{"formula": "tetragonal Cr2Tl intermetallic", "sg": "I4/mmm", "case": "(001)-plane biaxial strain: +3%, cell clamped out of plane", "xc": "PBEsol", "remark": "without LO-TO splitting", "highest phonon wavenumber at q = 0 (without LO–TO splitting) [cm-1]": 295}
{"formula": "orthorhombic SnGeO4", "sg": "Cmmm", "case": "[100] axis strained uniaxially by +0.5%", "xc": "rigid-ion Morse (force field)", "remark": "without LO-TO splitting", "highest phonon wavenumber at q = 0 (without LO–TO splitting) [cm-1]": 913}
{"formula": "SrTl", "sg": "Pm-3m", "case": "+2.4% biaxial strain in the (001) plane, other dimensions held", "xc": "MACE-MPA-0 (machine-learned potential)", "remark": "without LO-TO splitting", "highest phonon wavenumber at q = 0 (without LO–TO splitting) [cm-1]": 75}
{"formula": "hexagonal Hf3Co3GeSi2", "sg": "P-62m", "xc": "SevenNet-0 (machine-learned potential)", "remark": "without LO-TO splitting", "highest phonon wavenumber at q = 0 (without LO–TO splitting) [cm-1]": 325}
{"formula": "orthorhombic copper bismuth fluoride (CuBiF4)", "sg": "Cmmm", "xc": "r2SCAN", "remark": "without LO-TO splitting", "highest phonon wavenumber at q = 0 (without LO–TO splitting) [cm-1]": 431}
{"formula": "W3Ge2Si4", "sg": "Fmm2", "xc": "MACE-MPA-0 (machine-learned potential)", "remark": "without LO-TO splitting", "highest phonon wavenumber at q = 0 (without LO–TO splitting) [cm-1]": 373}
{"formula": "marcasite-type RuAs2", "xc": "PBEsol", "remark": "without LO-TO splitting", "highest phonon wavenumber at q = 0 (without LO–TO splitting) [cm-1]": 305}
{"formula": "trigonal tin hafnium sulfide (Sn2HfS6)", "sg": "P-3m1", "xc": "PBE+D3(BJ)", "remark": "without LO-TO splitting", "highest phonon wavenumber at q = 0 (without LO–TO splitting) [cm-1]": 358}
{"formula": "PdP2", "sg": "C2/c", "case": "+1.5% biaxial strain in the (001) plane, other dimensions held", "xc": "LDA", "remark": "without LO-TO splitting", "highest phonon wavenumber at q = 0 (without LO–TO splitting) [cm-1]": 452}
{"formula": "cubic scandium telluride (ScTe)", "sg": "Fm-3m", "xc": "PBEsol", "remark": "without LO-TO splitting", "highest phonon wavenumber at q = 0 (without LO–TO splitting) [cm-1]": 210}
{"formula": "rhombohedral IrCu intermetallic", "sg": "R-3m", "xc": "SevenNet-l3i5 (machine-learned potential)", "remark": "without LO-TO splitting", "highest phonon wavenumber at q = 0 (without LO–TO splitting) [cm-1]": 235}
{"formula": "monoclinic gallium antimonide (GaSb11)", "sg": "Cm", "xc": "PET-MAD-S 1.6 (machine-learned potential)", "remark": "without LO-TO splitting", "highest phonon wavenumber at q = 0 (without LO–TO splitting) [cm-1]": 159}
{"formula": "hexagonal Sc2Co2N3Cl3", "sg": "P-6m2", "xc": "SevenNet-l3i5 (machine-learned potential)", "remark": "not the ground state; without LO-TO splitting", "highest phonon wavenumber at q = 0 (without LO–TO splitting) [cm-1]": 722}
{"formula": "rhombohedral HgZnSeTe", "sg": "R3m", "case": "[11-20] axis strained uniaxially by +2%", "xc": "vdW-DF-cx", "remark": "without LO-TO splitting", "highest phonon wavenumber at q = 0 (without LO–TO splitting) [cm-1]": 208}
{"formula": "cubic perovskite BaTiO3", "expt.": "BaTiO3 (P4mm): highest zone-centre phonon = 515 cm⁻¹ (single crystal, Raman)", "xc": "PET-MAD-S 1.6 (machine-learned potential)", "remark": "without LO-TO splitting", "highest phonon wavenumber at q = 0 (without LO–TO splitting) [cm-1]": 459}
{"formula": "trigonal Al2PAs", "sg": "P3m1", "case": "[11-20] axis strained uniaxially by +1%", "xc": "LDA", "remark": "without LO-TO splitting", "highest phonon wavenumber at q = 0 (without LO–TO splitting) [cm-1]": 462}
{"formula": "K5Cl4I", "sg": "R-3m", "xc": "vdW-DF-cx", "remark": "without LO-TO splitting", "highest phonon wavenumber at q = 0 (without LO–TO splitting) [cm-1]": 192}
{"formula": "GaAlP2", "sg": "P-4m2", "case": "+1.5% uniaxial strain along [100]", "xc": "PBEsol", "remark": "without LO-TO splitting", "highest phonon wavenumber at q = 0 (without LO–TO splitting) [cm-1]": 433}
{"formula": "trigonal lead hafnium nitride (PbHfN2)", "sg": "P3m1", "xc": "PET-MAD-S 1.6+D3(BJ) (machine-learned potential)", "remark": "without LO-TO splitting", "highest phonon wavenumber at q = 0 (without LO–TO splitting) [cm-1]": 721}
{"formula": "trigonal Zn4S3Se", "sg": "P3m1", "case": "1.5 GPa", "xc": "PBEsol", "remark": "without LO-TO splitting", "highest phonon wavenumber at q = 0 (without LO–TO splitting) [cm-1]": 343}
{"formula": "hexagonal indium gallium aluminum oxide (In2GaAlO6)", "sg": "P-6m2", "xc": "r2SCAN", "remark": "without LO-TO splitting", "highest phonon wavenumber at q = 0 (without LO–TO splitting) [cm-1]": 739}
{"formula": "rhombohedral indium aluminum gallium selenide (In2AlGaSe6)", "sg": "R3", "xc": "MACE-MPA-0 (machine-learned potential)", "remark": "without LO-TO splitting", "highest phonon wavenumber at q = 0 (without LO–TO splitting) [cm-1]": 241}
{"formula": "hexagonal molybdenum niobium nitride (MoNbN2)", "sg": "P-6m2", "xc": "PBE", "remark": "without LO-TO splitting", "highest phonon wavenumber at q = 0 (without LO–TO splitting) [cm-1]": 613}
{"formula": "antifluorite Mg2Pb", "case": "[001] axis strained uniaxially by +1.5%", "xc": "PW91", "remark": "without LO-TO splitting", "highest phonon wavenumber at q = 0 (without LO–TO splitting) [cm-1]": 199}
{"formula": "cubic AuBiIn intermetallic", "sg": "F-43m", "xc": "PET-OMAD-S (machine-learned potential)", "remark": "without LO-TO splitting", "highest phonon wavenumber at q = 0 (without LO–TO splitting) [cm-1]": 98}
{"formula": "CuGaS2", "sg": "P4/mmm", "case": "-2.4% uniaxial strain along [001]", "expt.": "unstrained CuGaS2 (chalcopyrite, I-42d): highest zone-centre phonon = 372 cm⁻¹ (Raman spectroscopy)", "xc": "PBE+D3(BJ)", "remark": "without LO-TO splitting", "highest phonon wavenumber at q = 0 (without LO–TO splitting) [cm-1]": 373}
{"formula": "LiAlGe", "sg": "F-43m", "xc": "LDA", "remark": "without LO-TO splitting", "highest phonon wavenumber at q = 0 (without LO–TO splitting) [cm-1]": 340}
{"formula": "trigonal Cd2SSe", "sg": "P3m1", "case": "[0001] axis strained uniaxially by +1%", "xc": "Stillinger-Weber (force field)", "remark": "without LO-TO splitting", "highest phonon wavenumber at q = 0 (without LO–TO splitting) [cm-1]": 361}
{"formula": "tetragonal GaAlBi2 intermetallic", "sg": "P-4m2", "xc": "r2SCAN", "remark": "without LO-TO splitting", "highest phonon wavenumber at q = 0 (without LO–TO splitting) [cm-1]": 293}
{"formula": "orthorhombic CaPbTi2O5Se", "sg": "Amm2", "xc": "SevenNet-l3i5 (machine-learned potential)", "remark": "without LO-TO splitting", "highest phonon wavenumber at q = 0 (without LO–TO splitting) [cm-1]": 775}
{"formula": "trigonal hafnium molybdenum nitride (HfMoN2)", "sg": "P-3m1", "xc": "PBE", "remark": "without LO-TO splitting", "highest phonon wavenumber at q = 0 (without LO–TO splitting) [cm-1]": 541}
{"formula": "HfZrO4", "sg": "P-4m2", "xc": "PBEsol", "remark": "without LO-TO splitting", "highest phonon wavenumber at q = 0 (without LO–TO splitting) [cm-1]": 654}